DFT results

Q: What does HSE06+D3 give for Hg$_{3}$Se$_{2}$Br$_{2}$ (Pmc2$_{1}$, orthorhombic)?
A: The ΔE$_{f}$ is -0.37 eV atom⁻¹.

Q: What does r²SCAN+rVV10 give for Tl$_{2}$In$_{2}$Te$_{3}$ (R-3m, rhombohedral) (NSP calculation)?
A: The ΔE$_{f}$ is -0.36 eV atom⁻¹.

Task: estimate the r²SCAN+U result for Ca2CoNbO6 (R-3).
Answer: ΔE$_{f}$ -2.78 eV atom⁻¹

Q: What does DFT (r2SCAN) give for NaPtSb (F-43m, cubic)?
A: The ΔE$_{f}$ is -0.40 eV atom⁻¹.

Task: estimate the hybrid DFT (HSE06) result for SrHfAs2 (R-3m).
Answer: ΔE$_{f}$ -1.26 eV atom⁻¹

Task: estimate the r²SCAN+rVV10 result for BeCO3 (Cc).
Answer: ΔE$_{f}$ -2.01 eV atom⁻¹
When BeCO3 (phase not stated) is measured, the formation enthalpy is -245 kcal/mol, or -2.12 eV/atom (298.15 K).

Task: estimate the DFT (r2SCAN) result for Ir$_{2}$CoGa (Fm-3m, cubic).
Answer: ΔE$_{f}$ -0.19 eV atom⁻¹

Task: estimate the r²SCAN+rVV10 result for AgAuWSe$_{4}$ (I222, orthorhombic).
Answer: ΔE$_{f}$ -0.19 eV atom⁻¹

Q: What does DFT (r2SCAN) give for NaLaCu2Sb2 (P-6m2)?
A: The ΔE$_{f}$ is -0.62 eV atom⁻¹.

Q: What does DFT (r2SCAN) give for MgF$_{2}$ (I4/m, tetragonal)?
A: The ΔE$_{f}$ is -3.77 eV atom⁻¹.
When MgF2 (P42/mnm) is measured, the formation enthalpy is -1124 kJ/mol (quoted CODATA key value).

Q: What does DFT (r2SCAN) give for Na$_{2}$PdH$_{2}$ (I4/mmm, tetragonal)?
A: The ΔE$_{f}$ is -0.33 eV atom⁻¹.

Task: estimate the DFT (r2SCAN) result for Na$_{5}$Mg$_{2}$Sb$_{6}$ (P4mm, tetragonal) (NSP calculation).
Answer: ΔE$_{f}$ -0.42 eV atom⁻¹